Calculated properties

ordered In0.5Ga0.5Se0.5Te0.5 in P-6m2; PBE+D3(BJ); formation energy -0.40 eV per atom
Al3CuPt in P3m1, under biaxial strain of +2% in the (0001) plane; PET-OMAD-S (machine-learned potential) (remark: without LO-TO splitting); highest zone-center phonon 365 cm⁻¹
BaPI in Cc, under biaxial strain of +2.4% in the (010) plane; DFT-PBE (remark: without LO-TO splitting); highest zone-center phonon 196 cm⁻¹
tantalum pentoxide (Ta2O5) in Cmmm; DFT-PBEsol; calculated smallest direct gap 2.732 eV; vs lab value: Ta2O5 (Amm2): band gap 4.0 eV (powder, diffuse reflectance)
t-tellurium, +2.25% shear, axes [1-100] and [11-20]; PET-MAD-S 1.6+D3(BJ) (machine-learned potential) (remark: without LO-TO splitting); highest zone-center phonon 136 cm⁻¹; vs lab value: unstrained Te (hexagonal (trigonal) tellurium, P3121): highest zone-centre phonon 141.1 cm⁻¹ (Raman)
CuCe2S4 in I4/mmm; DFT-PBEsol; density of states within about 0.2 eV of the Fermi level 1.840 states/eV per atom; spin polarisation near the Fermi level 94.41 %; largest spin moment on one atom 0.768 μB
ordered PtNiSi0.5Ge1.5 in Pm; PET-OMat-S (machine-learned potential); formation energy -0.43 eV per atom
Pb2Co3Fe3C2 in P-4m2; PET-OMat-S (machine-learned potential); formation energy 0.26 eV per atom
MgZnO2 in R-3m, +4.5% uniaxial strain along [0001]; rigid-ion Morse (force field); volume 9.5 Å³ per atom
Cu2La in P6/mmm; PW91; formation energy -0.25 eV per atom
ordered Sn0.5Si0.5S0.5Se1.5, 2D sheet, both in-plane lattice constants changed by +2.4%; DFT-r2SCAN; calculated smallest direct gap 0.941 eV
SnPt2S6 in P-31m; rev-vdW-DF2; hole mass (harmonic mean over directions) 0.683 m_e; shear modulus (Hill average) 22.96 GPa; Young's modulus (Hill average) 57.83 GPa; elastic constant C11 160.8 GPa; elastic constant C12 42.74 GPa
GeSb2S2Te2 in I-4m2; DFT-PBE; lattice constant a 5.904 Å; lattice constant c 10.92 Å; density 5.546 g/cm³; mean distance to the nearest neighbour 2.824 Å
tungsten disulfide (WS2), 2D sheet, both in-plane lattice constants changed by +3%; revPBE; ionization energy 5.44 eV
RuW3 in P2/m, +3.6% shear, axes [010] and [100]; DFT-r2SCAN; density of states within about 0.2 eV of the Fermi level 0.806 states/eV per atom; mean Fermi velocity 4.721 10⁵ m/s; energy relative to the unstrained cell 7.652 meV/atom; shear stress 4.461 GPa
In3BAl2N6 in Cm; PET-OMAD-S (machine-learned potential); volume 12.0 Å³ per atom